Relaxed structures from a DFT study of Re on Y's site in YF3 (Pnma)

They can include metastable forms and reference structures, such as a clean host or a free molecule. Learned potentials proposed many of the starting structures, and made any amorphous part.

A periodic cell (F72ReY23, net moment 2 μB), relaxed in HSE06:
96
Lattice="6.3732 -6.8609 4.3766 -6.3732 -6.8609 -4.3766 6.3732 0 -8.7532" pbc="T T T"
F 2.256 -6.502 -11.387
Y 2.34 -8.561 -10.672
F 1.051 -7.321 -9.242
F 3.044 -5.15 -9.115
Y 5.524 -8.562 -9.016
Y 5.485 -1.656 -8.988
Y 0.828 -5.162 -8.482
F 3.358 -8.585 -8.36
F 5.531 -10.904 -8.337
F 5.337 -6.412 -8.214
F 5.314 -3.846 -8.235
F -1.049 -6.458 -8.15
F 8.416 -10.892 -7.252
F 2.159 -10.733 -7.1
F 2.141 -6.431 -7.078
F 8.483 -6.418 -7.131
F 2.113 -3.865 -7.087
F 8.511 -3.852 -7.123
F 6.522 -8.587 -6.998
Y 4.085 -12.042 -6.853
F 0.144 -8.586 -6.94
F 6.496 -1.712 -6.929
Y 4.015 -5.134 -6.83
Y 2.354 -8.581 -6.311
Y 8.698 -8.581 -6.327
Y 2.328 -1.716 -6.307
F 6.219 -5.123 -6.18
F 4.283 -9.841 -6.109
F -0.171 -5.133 -6.15
F -2.151 -7.278 -6.007
F 4.243 -7.286 -6.037
F 4.215 -2.996 -6.03
F 4.176 -0.458 -5.957
F 6.049 -12.054 -5.943
F 7.425 -9.881 -4.973
F 1.05 -9.852 -4.927
F 1.05 -7.294 -4.897
F 7.413 -7.301 -4.944
F 1.016 -2.977 -4.891
F 7.423 -2.997 -4.905
F 3.058 -11.991 -4.767
F -5.376 -6.992 -4.769
F -3.365 -5.195 -4.844
F 3.026 -5.117 -4.756
F 9.377 -5.118 -4.826
Y 5.545 -8.578 -4.666
Y -0.835 -8.568 -4.65
Y 5.528 -1.714 -4.641
Y 0.856 -11.999 -4.157
Y 0.817 -5.125 -4.106
Y 7.222 -5.14 -4.114
F -3.038 -8.578 -3.994
F 3.346 -8.576 -4.021
F 9.658 -8.611 -3.998
F 3.325 -1.744 -3.932
F -1.037 -10.726 -3.834
F 5.328 -10.685 -3.805
F 11.452 -6.545 -3.835
F -1.049 -6.422 -3.825
F 5.325 -6.419 -3.85
F -1.081 -3.857 -3.823
F 5.324 -3.861 -3.847
F 2.135 -13.289 -2.75
F 2.143 -10.687 -2.763
F 2.143 -6.404 -2.736
F 8.508 -6.429 -2.739
F 2.109 -3.841 -2.688
F 0.171 -8.609 -2.581
F 6.519 -8.57 -2.602
Y 4.023 -11.994 -2.513
Y 4.02 -5.117 -2.475
F 0.142 -1.641 -2.517
Y -2.376 -5.191 -2.424
Y 2.376 -8.528 -1.983
Y 2.352 -1.674 -1.892
F -0.083 -12.016 -1.831
F -0.146 -5.119 -1.788
F 6.219 -5.133 -1.807
F 4.24 -7.278 -1.656
F -2.233 -3.017 -1.673
F 4.231 -2.986 -1.65
F -2.127 -9.875 -1.635
F 4.213 -9.843 -1.639
F -2.06 -7.328 -1.633
F 1.037 -7.296 -0.566
F 1.113 -9.819 -0.514
F 7.403 -7.294 -0.545
F 1.038 -2.872 -0.492
F 3.03 -5.131 -0.404
Y 5.515 -8.568 -0.242
Re 1.007 -11.78 -0.117
Y 0.826 -5.112 0.257
F 3.311 -8.575 0.384
F 5.327 -6.407 0.533
Y 3.994 -5.144 1.901
F 4.193 -7.308 2.667

A periodic cell (F72ReY23, charge -2, net moment 2 μB), relaxed in HSE06 with forces of up to 0.15 eV/Å left:
96
Lattice="6.3732 -6.8609 4.3766 -6.3732 -6.8609 -4.3766 6.3732 0 -8.7532" pbc="T T T"
F 2.188 -6.521 -11.398
Y 2.371 -8.556 -10.669
F 1.034 -7.315 -9.254
F 3.056 -5.145 -9.103
Y 5.573 -8.503 -9.041
Y 5.571 -1.788 -9.041
Re 6.328 -12.009 -8.765
Y 0.832 -5.145 -8.476
F 3.331 -8.529 -8.366
F 5.384 -6.409 -8.205
F 5.383 -3.882 -8.205
F -1.021 -6.465 -8.122
F 5.239 -10.43 -8.028
F 2.136 -10.716 -7.09
F 2.148 -6.424 -7.091
F 8.607 -6.419 -7.103
F 2.148 -3.866 -7.09
F 8.608 -3.871 -7.103
F 8.561 -10.631 -7.022
F 0.159 -8.614 -6.958
Y 4.057 -12.006 -6.885
F 6.552 -8.497 -6.935
Y 4.036 -5.145 -6.863
F 6.553 -1.794 -6.935
Y 2.356 -8.562 -6.306
Y 8.744 -8.595 -6.292
Y 2.356 -1.727 -6.306
F 6.247 -5.145 -6.165
F -0.109 -5.145 -6.126
F -2.093 -7.318 -6.005
F 4.244 -7.279 -6.047
F 4.244 -3.011 -6.047
F 6.013 -12.006 -5.902
F 4.176 -9.82 -5.926
F 4.175 -0.47 -5.924
F -5.486 -7.102 -4.982
F 1.07 -9.841 -4.923
F 7.407 -9.836 -4.877
F 1.056 -7.302 -4.936
F 7.438 -7.286 -4.896
F 1.056 -2.987 -4.935
F 7.438 -3.004 -4.896
F 3.085 -12.006 -4.818
F 3.041 -5.145 -4.775
F -3.029 -5.145 -4.746
F 9.352 -5.144 -4.748
Y -0.832 -8.59 -4.643
Y 5.539 -8.574 -4.638
Y 5.539 -1.716 -4.638
Y 0.919 -12.005 -4.252
Y 0.825 -5.145 -4.06
Y 7.21 -5.145 -4.107
F -1.108 -10.697 -3.954
F 9.705 -8.622 -3.988
F -3.045 -8.55 -4.009
F 3.348 -8.515 -3.951
F 3.347 -1.774 -3.951
F 5.317 -6.424 -3.871
F 5.317 -3.866 -3.871
F -0.985 -6.462 -3.801
F -0.985 -3.828 -3.801
F 5.352 -10.686 -3.745
F 11.612 -6.724 -3.647
F 2.256 -13.316 -2.799
F 2.26 -10.694 -2.801
F 2.129 -6.451 -2.743
F 8.51 -6.435 -2.714
F 2.128 -3.839 -2.742
F 0.196 -8.579 -2.594
F 6.532 -8.537 -2.582
Y -2.483 -5.145 -2.573
F 0.196 -1.711 -2.593
Y 3.995 -5.145 -2.49
Y 4.055 -12.005 -2.403
F 0.093 -11.994 -2.319
Y 2.37 -8.638 -1.906
F 6.225 -5.145 -1.872
Y 2.369 -1.652 -1.907
F -0.103 -5.145 -1.765
F 4.224 -7.308 -1.694
F 4.223 -2.98 -1.697
F -2.074 -9.811 -1.646
F 4.281 -9.831 -1.628
F -2.083 -7.282 -1.646
F -2.083 -3.009 -1.646
F 0.891 -10.045 -0.604
F 1.112 -7.352 -0.512
F 7.443 -7.309 -0.546
F 2.963 -5.145 -0.543
F 1.112 -2.937 -0.512
Y 5.542 -8.561 -0.266
Y 0.922 -5.145 0.284
F 3.329 -8.6 0.369
F 5.271 -6.454 0.43
Y 4.221 -5.145 2.074
F 4.298 -7.34 2.732

A periodic cell (F72ReY23, charge +4), relaxed in DD-RSH-CAM with forces of up to 0.11 eV/Å left:
96
Lattice="6.3732 -6.8609 4.3766 -6.3732 -6.8609 -4.3766 6.3732 0 -8.7532" pbc="T T T"
F 1.936 -6.253 -11.662
Y 2.336 -8.683 -10.623
F 1.064 -7.256 -9.385
F 2.98 -5.145 -9.197
Y 5.499 -8.457 -9.026
Y 5.499 -1.833 -9.027
F 3.341 -8.599 -8.363
Y 0.894 -5.144 -8.37
F -1.029 -6.387 -8.327
F 5.334 -6.374 -8.317
F 5.334 -3.916 -8.317
F 5.623 -13.126 -8.158
F 5.623 -10.886 -8.16
F 8.313 -10.9 -7.285
F 2.054 -10.739 -7.087
F 2.179 -6.413 -7.086
F 8.554 -6.398 -7.068
F 2.179 -3.877 -7.086
F 8.553 -3.892 -7.068
F 6.563 -8.6 -7.049
F 0.166 -8.512 -7.038
F 6.562 -1.691 -7.048
Y 3.839 -12.005 -6.847
Y 4.066 -5.145 -6.761
F 6.537 -12.005 -6.527
Y 2.311 -8.56 -6.316
Y 2.311 -1.73 -6.316
Y 8.71 -8.468 -6.246
F -0.175 -5.145 -6.228
F 6.247 -5.145 -6.224
F 4.239 -9.915 -6.146
F 4.26 -7.33 -6.078
F 4.26 -2.96 -6.079
F 4.239 -0.374 -6.146
F -2.201 -7.217 -5.994
F 7.437 -9.894 -5.009
F 0.98 -9.817 -4.946
F 0.992 -7.3 -4.901
F 7.376 -7.279 -4.936
F 0.992 -2.99 -4.901
F 7.376 -3.01 -4.936
F 3.047 -12.005 -4.804
F -5.326 -6.884 -4.783
F 3.027 -5.145 -4.786
Y 5.533 -8.59 -4.672
F 9.496 -5.145 -4.669
Y 5.533 -1.7 -4.672
Y -0.877 -8.555 -4.581
Y 0.86 -12.005 -4.266
Y 0.858 -5.144 -4.171
Y 7.133 -5.144 -4.119
F 5.344 -10.763 -3.95
F 3.353 -8.61 -4.037
F 9.714 -8.551 -3.986
F 3.353 -1.68 -4.037
F -3.039 -8.524 -3.885
F 5.291 -6.426 -3.856
F 5.291 -3.864 -3.856
F -1.06 -6.395 -3.756
F -1.06 -3.895 -3.756
F -0.947 -10.761 -3.674
F 2.113 -13.286 -2.794
F 2.113 -10.726 -2.793
F 2.166 -6.434 -2.751
F 2.166 -3.856 -2.751
F 6.539 -8.638 -2.662
F 8.427 -6.412 -2.71
Y 4.021 -12.006 -2.627
Y 4.015 -5.144 -2.458
F 0.137 -8.619 -2.44
F 0.137 -1.671 -2.441
Y -2.094 -5.144 -2.2
Y 2.391 -8.556 -2.033
Y 2.391 -1.733 -2.033
F 6.167 -5.145 -1.817
F -2.269 -7.287 -1.652
F -0.001 -5.145 -1.748
F -2.269 -3.003 -1.652
F 4.172 -9.934 -1.618
F 4.229 -7.335 -1.596
F 4.229 -2.954 -1.596
F -2.102 -9.911 -1.529
F 0.021 -12.006 -1.289
F 7.353 -7.333 -0.57
F 2.442 -12.007 -0.471
F 1.1 -7.409 -0.502
F 1.1 -2.881 -0.502
F 1.049 -10.268 -0.405
F 3.08 -5.145 -0.353
Y 5.496 -8.596 -0.204
Y 0.914 -5.145 0.291
Re 0.812 -12.006 0.402
F 3.334 -8.627 0.491
F 5.427 -6.389 0.703
Y 4.011 -5.145 1.914
F 4.271 -7.239 2.848

A periodic cell (F72ReY23, charge +3, net moment 1 μB), relaxed in DD-RSH-CAM:
96
Lattice="6.3732 -6.8609 4.3766 -6.3732 -6.8609 -4.3766 6.3732 0 -8.7532" pbc="T T T"
F 2.128 -6.333 -11.601
Y 2.397 -8.681 -10.575
F 1.089 -7.306 -9.323
F 2.962 -5.155 -9.215
Y 5.628 -8.462 -9.054
Y 5.485 -1.837 -9.023
F 3.368 -8.617 -8.364
Y 0.879 -5.16 -8.38
F -1.035 -6.406 -8.303
F 5.336 -6.358 -8.278
F 5.318 -3.898 -8.288
F 5.469 -13.215 -8.211
F 5.815 -10.923 -8.075
F 8.131 -10.918 -7.355
F 2.074 -10.751 -7.079
F 2.184 -6.414 -7.1
F 2.171 -3.877 -7.104
F 0.152 -8.528 -7.03
F 6.547 -8.512 -6.993
F 8.552 -6.372 -7.046
F 8.582 -3.876 -7.048
F 6.566 -1.695 -7.007
Y 3.869 -12.019 -6.852
Y 4.064 -5.153 -6.77
F 6.498 -12.294 -6.424
Y 2.326 -8.565 -6.328
Y 8.691 -8.47 -6.268
Y 2.31 -1.737 -6.312
F 4.264 -9.929 -6.157
F -0.182 -5.134 -6.231
F 6.244 -5.131 -6.197
F 4.243 -7.323 -6.06
F 4.25 -2.968 -6.071
F 4.223 -0.398 -6.114
F -2.229 -7.22 -6
F 7.414 -9.918 -5.03
F 0.987 -9.817 -4.969
F 0.997 -7.271 -4.953
F 7.391 -7.284 -4.905
F 0.988 -2.991 -4.906
F 7.395 -3.025 -4.917
F 3.058 -12.031 -4.814
F 3.019 -5.121 -4.802
Y 5.525 -8.593 -4.679
F -5.34 -7.104 -4.715
F 9.503 -5.137 -4.664
Y 5.54 -1.714 -4.678
Y -0.868 -8.538 -4.624
Y 0.869 -12.001 -4.265
Y 0.847 -5.14 -4.168
F 3.346 -8.629 -4.066
Y 7.142 -5.15 -4.109
F 9.707 -8.558 -3.977
F 3.347 -1.696 -4.026
F 5.33 -10.771 -3.944
F -3 -8.557 -3.862
F 5.291 -6.428 -3.851
F 5.296 -3.868 -3.851
F -1.093 -6.352 -3.825
F -1.081 -3.875 -3.775
F -0.923 -10.76 -3.668
F 2.095 -13.304 -2.795
F 2.128 -10.747 -2.842
F 2.174 -6.409 -2.793
F 6.534 -8.643 -2.666
F 8.443 -6.415 -2.707
F 2.154 -3.853 -2.748
Y 4 -11.999 -2.607
F 0.112 -8.433 -2.619
Y 4.006 -5.148 -2.455
F 0.121 -1.697 -2.454
Y -2.136 -5.161 -2.244
Y 2.323 -8.558 -2.023
Y 2.367 -1.736 -2.023
F -0.049 -5.097 -1.767
F 6.17 -5.148 -1.82
F 4.155 -9.927 -1.617
F -2.197 -7.293 -1.637
F 4.212 -7.323 -1.593
F -2.308 -3.028 -1.646
F 4.215 -2.959 -1.609
F -2.045 -9.931 -1.505
F 0.104 -12.014 -1.206
F 1.054 -9.622 -0.641
F 7.349 -7.335 -0.58
F 1.102 -7.167 -0.557
F 2.349 -12.022 -0.472
F 1.088 -2.908 -0.5
F 3.1 -5.119 -0.343
Y 5.48 -8.592 -0.218
Y 0.908 -5.113 0.294
Re 0.789 -12.259 0.511
F 3.379 -8.577 0.537
F 5.443 -6.384 0.712
Y 4.033 -5.141 1.93
F 4.255 -7.262 2.829

A periodic cell (F72ReY23, charge +2), relaxed in DD-RSH-CAM:
96
Lattice="6.3732 -6.8609 4.3766 -6.3732 -6.8609 -4.3766 6.3732 0 -8.7532" pbc="T T T"
F 1.831 -6.276 -11.656
Y 2.3 -8.643 -10.668
F 1.039 -7.318 -9.338
F 2.948 -5.145 -9.239
Y 5.495 -8.497 -9.028
Y 5.494 -1.793 -9.028
Y 0.818 -5.145 -8.444
F 3.371 -8.588 -8.339
F 5.325 -6.406 -8.258
F 5.325 -3.884 -8.258
F 5.77 -13.151 -8.137
F 5.77 -10.861 -8.137
F -1.052 -6.469 -8.137
F 8.205 -10.875 -7.278
F 2.144 -10.735 -7.086
F 6.551 -8.55 -7.052
F 2.165 -6.421 -7.105
F 8.544 -6.401 -7.092
F 2.165 -3.868 -7.105
F 8.544 -3.889 -7.092
F 6.55 -1.74 -7.05
F 0.159 -8.571 -6.977
Y 4.052 -12.006 -6.788
Y 4.038 -5.145 -6.777
Y 2.334 -8.565 -6.31
Y 8.673 -8.508 -6.292
Y 2.334 -1.725 -6.309
F 6.236 -5.145 -6.19
F 4.254 -9.838 -6.087
F -0.183 -5.145 -6.136
F 4.253 -0.451 -6.087
F -2.204 -7.273 -5.965
F 4.239 -7.295 -6.024
F 4.239 -2.994 -6.024
F 5.99 -12.006 -5.857
F 7.412 -9.832 -4.962
F -5.202 -6.912 -5.005
F 1.012 -9.828 -4.931
F 1.003 -7.305 -4.891
F 7.402 -7.276 -4.926
F 1.004 -2.985 -4.891
F 7.403 -3.014 -4.926
F 3.08 -12.006 -4.804
F 3.016 -5.145 -4.76
F -3.531 -5.145 -4.743
F 9.529 -5.145 -4.701
Y -0.865 -8.573 -4.61
Y 5.528 -8.578 -4.631
Y 5.529 -1.712 -4.631
Y 0.891 -12.006 -4.243
Y 0.829 -5.145 -4.124
Y 7.216 -5.145 -4.093
F 3.343 -8.572 -3.994
F 9.744 -8.563 -3.962
F 3.343 -1.718 -3.995
F -3.047 -8.547 -3.911
F 5.322 -10.681 -3.761
F -1.072 -6.415 -3.785
F 5.33 -6.418 -3.828
F -1.072 -3.875 -3.785
F 5.33 -3.871 -3.828
F -0.975 -10.751 -3.741
F 2.163 -13.279 -2.825
F 2.163 -10.733 -2.825
F 2.135 -6.426 -2.721
F 8.517 -6.415 -2.71
F 2.134 -3.863 -2.721
F 6.532 -8.58 -2.601
Y 4.028 -12.006 -2.518
F 0.122 -8.611 -2.483
Y 4.015 -5.145 -2.462
F 0.123 -1.679 -2.483
Y -2.328 -5.145 -2.395
Y 2.369 -8.575 -1.996
Y 2.369 -1.714 -1.997
F 6.197 -5.145 -1.805
F -2.296 -7.27 -1.665
F -0.177 -5.145 -1.744
F -2.296 -3.019 -1.665
F -2.132 -9.875 -1.558
F 4.17 -9.877 -1.589
F 4.213 -7.312 -1.611
F 4.213 -2.977 -1.611
F -0.166 -12.006 -1.499
F 1.171 -10.239 -0.628
F 7.385 -7.322 -0.555
F 1.066 -7.399 -0.518
F 1.066 -2.889 -0.518
F 3.031 -5.145 -0.395
Y 5.508 -8.578 -0.233
Re 0.936 -12.006 0.126
Y 0.861 -5.145 0.271
F 3.326 -8.604 0.465
F 5.399 -6.399 0.635
Y 4.033 -5.145 1.938
F 4.242 -7.275 2.818

A periodic cell (F72ReY23, charge +1, net moment 3 μB), relaxed in DD-RSH-CAM:
96
Lattice="6.3732 -6.8609 4.3766 -6.3732 -6.8609 -4.3766 6.3732 0 -8.7532" pbc="T T T"
F 2.358 -6.514 -11.389
Y 2.356 -8.568 -10.657
F 1.055 -7.323 -9.258
F 3.044 -5.158 -9.1
Y 5.542 -8.502 -9.002
Y 5.461 -1.673 -8.949
Y 0.839 -5.172 -8.483
F 5.649 -11.001 -8.287
F 3.388 -8.577 -8.341
F -1.031 -6.464 -8.155
F 5.364 -6.391 -8.199
F 5.324 -3.849 -8.231
F 8.35 -11.016 -7.318
F 2.167 -10.753 -7.091
F 2.155 -6.43 -7.079
F 8.5 -6.389 -7.119
F 2.118 -3.878 -7.089
F 8.54 -3.844 -7.114
F 0.156 -8.586 -6.952
F 6.56 -8.597 -7.025
F 6.515 -1.712 -6.931
Y 4.054 -12.08 -6.806
Y 4.022 -5.134 -6.801
Y 2.348 -8.586 -6.322
Y 8.699 -8.513 -6.282
Y 2.304 -1.734 -6.306
F 6.218 -5.112 -6.169
F 4.281 -9.857 -6.109
F -0.198 -5.141 -6.137
F 6.055 -12.079 -5.954
F -2.177 -7.273 -5.988
F 4.239 -7.303 -6.027
F 4.202 -2.995 -6.024
F 4.144 -0.475 -5.933
F 7.425 -9.881 -5.004
F -3.513 -5.188 -4.953
F 1.045 -9.851 -4.931
F 1.035 -7.303 -4.902
F 7.385 -7.291 -4.946
F 0.981 -2.979 -4.884
F 7.424 -2.994 -4.902
F 3.015 -5.119 -4.763
F 9.379 -5.125 -4.819
F 3.064 -12.003 -4.745
Y 5.539 -8.588 -4.654
F -5.408 -6.865 -4.668
Y -0.835 -8.568 -4.635
Y 5.533 -1.726 -4.64
Y 0.862 -12.011 -4.207
Y 0.822 -5.134 -4.124
Y 7.218 -5.135 -4.113
F -3.006 -8.594 -3.96
F 3.358 -8.597 -4.01
F 9.65 -8.6 -3.987
F 3.346 -1.759 -3.913
F -0.995 -10.74 -3.784
F 5.346 -10.706 -3.812
F 11.435 -6.563 -3.788
F -1.044 -6.412 -3.795
F 5.325 -6.419 -3.831
F -1.087 -3.877 -3.779
F 5.333 -3.868 -3.837
F 2.117 -13.302 -2.751
F 2.165 -6.405 -2.751
F 2.119 -10.727 -2.743
F 8.498 -6.429 -2.727
F 2.122 -3.856 -2.694
Y 4.04 -12.008 -2.556
F 0.188 -8.599 -2.573
F 6.53 -8.59 -2.63
Y 4.026 -5.122 -2.468
F 0.147 -1.629 -2.478
Y -2.301 -5.202 -2.322
Y 2.378 -8.517 -2.008
Y 2.372 -1.714 -1.926
F 6.202 -5.135 -1.797
F -0.043 -11.999 -1.74
F -0.123 -5.121 -1.747
F -2.299 -3.022 -1.654
F -2.096 -9.889 -1.569
F 4.183 -9.854 -1.619
F -2.035 -7.331 -1.598
F 4.226 -7.291 -1.611
F 4.234 -2.989 -1.627
F 1.055 -7.303 -0.56
F 7.371 -7.317 -0.552
F 1.114 -9.846 -0.529
F 1.04 -2.828 -0.477
F 3.032 -5.122 -0.392
Y 5.492 -8.578 -0.196
Re 1.002 -11.757 -0.115
Y 0.846 -5.091 0.276
F 3.312 -8.597 0.443
F 5.359 -6.395 0.592
Y 3.988 -5.13 1.903
F 4.197 -7.294 2.703

A periodic cell (F72ReY23, net moment 4 μB), relaxed in DD-RSH-CAM with forces of up to 0.16 eV/Å left:
96
Lattice="6.3732 -6.8609 4.3766 -6.3732 -6.8609 -4.3766 6.3732 0 -8.7532" pbc="T T T"
F 2.228 -6.431 -11.487
Y 2.323 -8.536 -10.712
F 1.035 -7.297 -9.302
F 3.045 -5.14 -9.121
Y 5.471 -8.609 -8.989
Y 5.472 -1.672 -8.989
Y 0.847 -5.141 -8.516
F 3.319 -8.552 -8.348
F 5.228 -10.661 -8.225
F -1.019 -6.442 -8.157
F 5.329 -6.42 -8.199
F 5.329 -3.861 -8.199
F 8.466 -6.426 -7.163
F 8.466 -3.855 -7.163
F 2.158 -10.734 -7.126
F 8.604 -10.708 -7.106
F 2.135 -6.415 -7.1
F 2.135 -3.866 -7.101
F 0.148 -8.583 -6.964
F 6.512 -8.581 -6.978
F 6.513 -1.701 -6.979
Y 4.101 -12.001 -6.88
Y 4.015 -5.14 -6.821
Y 2.335 -8.573 -6.328
Y 8.697 -8.604 -6.334
Y 2.335 -1.709 -6.327
F 6.194 -5.141 -6.162
F -0.181 -5.141 -6.117
F 6.062 -12 -5.967
F 4.195 -9.823 -5.987
F -2.168 -7.288 -6.007
F 4.203 -7.29 -6.01
F 4.204 -2.991 -6.01
F 4.196 -0.459 -5.989
F 1.053 -9.852 -4.936
F 7.408 -9.844 -4.924
F 1.037 -7.31 -4.912
F 7.401 -7.303 -4.941
F -5.298 -7.136 -4.89
F 9.332 -5.141 -4.879
F 1.037 -2.972 -4.912
F 7.401 -2.977 -4.941
F 3.064 -12.002 -4.755
F 3.021 -5.141 -4.759
F -3.202 -5.14 -4.72
Y -0.838 -8.574 -4.625
Y 5.53 -8.57 -4.647
Y 5.531 -1.711 -4.648
Y 0.876 -12.002 -4.239
Y 0.83 -5.141 -4.111
Y 7.225 -5.141 -4.14
F -3.04 -8.581 -4.008
F 9.693 -8.589 -3.971
F 3.354 -8.567 -3.93
F 3.354 -1.713 -3.931
F -0.999 -10.746 -3.83
F 5.354 -10.7 -3.78
F 11.606 -6.479 -3.848
F -1.015 -6.437 -3.796
F 5.334 -6.416 -3.84
F 5.334 -3.865 -3.84
F -1.015 -3.845 -3.796
F 2.112 -13.244 -2.7
F 2.112 -10.758 -2.701
F 2.143 -6.416 -2.72
F 8.532 -6.408 -2.749
F 2.144 -3.866 -2.721
F 0.186 -8.646 -2.579
F 6.521 -8.558 -2.587
F 0.187 -1.636 -2.58
Y 4.069 -12.001 -2.507
Y 4.028 -5.141 -2.482
Y -2.359 -5.141 -2.412
Y 2.364 -8.549 -1.935
Y 2.365 -1.734 -1.937
F -0.143 -5.141 -1.771
F 6.215 -5.141 -1.819
F -0.335 -12.002 -1.682
F -2.203 -9.843 -1.694
F 4.206 -9.854 -1.63
F -2.129 -7.318 -1.624
F 4.235 -7.282 -1.637
F -2.126 -2.963 -1.624
F 4.235 -3 -1.637
F 7.427 -7.29 -0.56
F 1.075 -10.011 -0.512
F 1.008 -7.384 -0.547
F 1.007 -2.899 -0.548
F 3.016 -5.141 -0.415
Re 1.104 -12.004 -0.323
Y 5.537 -8.568 -0.249
Y 0.802 -5.141 0.247
F 3.334 -8.561 0.368
F 5.374 -6.396 0.547
Y 3.932 -5.141 1.859
F 4.171 -7.298 2.683

A periodic cell (F72ReY23, charge -1, net moment 5 μB), relaxed in DD-RSH-CAM with forces of up to 0.11 eV/Å left:
96
Lattice="6.3732 -6.8609 4.3766 -6.3732 -6.8609 -4.3766 6.3732 0 -8.7532" pbc="T T T"
F 2.218 -6.462 -11.453
Y 2.343 -8.563 -10.681
F 1.024 -7.3 -9.287
F 3.027 -5.145 -9.142
Y 5.515 -8.589 -8.993
Y 5.514 -1.701 -8.993
Y 0.835 -5.145 -8.474
F 3.324 -8.563 -8.336
F 5.221 -10.677 -8.194
F 5.329 -6.422 -8.18
F 5.329 -3.869 -8.18
F -1.032 -6.441 -8.144
F 2.157 -10.729 -7.121
F 8.591 -10.687 -7.073
F 2.149 -6.423 -7.103
F 8.501 -6.428 -7.131
F 2.149 -3.867 -7.103
F 8.501 -3.861 -7.131
F 0.162 -8.592 -6.964
F 6.519 -8.568 -6.949
F 6.519 -1.722 -6.949
Y 4.045 -12.006 -6.818
Y 4.023 -5.144 -6.827
Y 2.343 -8.584 -6.298
Y 8.718 -8.587 -6.303
Y 2.344 -1.707 -6.298
F -0.143 -5.145 -6.131
F 6.197 -5.145 -6.137
F 6.08 -12.005 -5.984
F 4.203 -9.838 -5.975
F -2.147 -7.32 -5.999
F 4.213 -7.298 -6.002
F 4.213 -2.991 -6.002
F 4.203 -0.452 -5.975
F 1.043 -9.863 -4.915
F 7.397 -9.85 -4.909
F 1.051 -7.308 -4.932
F 7.403 -7.302 -4.92
F 1.052 -2.982 -4.933
F 7.403 -2.988 -4.919
F 3.005 -12.006 -4.772
F 3.032 -5.145 -4.785
F 9.345 -5.144 -4.843
F -3.085 -5.144 -4.714
Y -0.838 -8.581 -4.639
Y 5.527 -8.576 -4.628
Y 5.527 -1.714 -4.627
Y 0.83 -12.006 -4.078
Y 0.853 -5.144 -4.106
Y 7.218 -5.144 -4.114
F -3.022 -8.594 -3.97
F 9.696 -8.589 -3.961
F -1.071 -10.721 -3.881
F 3.347 -8.569 -3.947
F 3.347 -1.72 -3.947
F 5.34 -10.71 -3.768
F 11.594 -6.475 -3.817
F -0.98 -6.443 -3.805
F 5.337 -6.42 -3.821
F 5.338 -3.87 -3.821
F -0.979 -3.847 -3.805
F 2.162 -13.278 -2.7
F 2.162 -10.732 -2.7
F 2.157 -6.414 -2.739
F 8.53 -6.422 -2.746
F 2.157 -3.876 -2.739
F 0.176 -8.59 -2.63
F 6.535 -8.558 -2.587
F 0.178 -1.699 -2.632
Y -2.347 -5.144 -2.473
Y 4.041 -12.006 -2.415
Y 4.039 -5.144 -2.44
F -0.208 -12.004 -1.939
Y 2.336 -8.565 -1.915
Y 2.337 -1.725 -1.916
F -0.165 -5.146 -1.768
F 6.22 -5.145 -1.775
F -2.167 -9.848 -1.66
F 4.219 -7.294 -1.651
F 4.219 -2.995 -1.651
F 4.227 -9.83 -1.624
F -2.121 -7.314 -1.625
F -2.119 -2.975 -1.625
F 1.012 -7.27 -0.566
F 1.012 -3.021 -0.566
F 1.024 -9.753 -0.547
F 7.417 -7.288 -0.54
F 1.024 -0.538 -0.548
F 3.01 -5.145 -0.418
Y 5.536 -8.57 -0.262
Re 0.873 -12.006 0.192
Y 0.821 -5.145 0.257
F 3.352 -8.557 0.406
F 5.302 -6.43 0.496
Y 4.005 -5.145 1.902
F 4.207 -7.302 2.716
